Benchmark for C20H16N4O4 (P-1)

Volume: calculated: r2SCAN+rVV10 8.88 Å³/atom | lab: 9.26 Å³/atom (100 K, diffraction)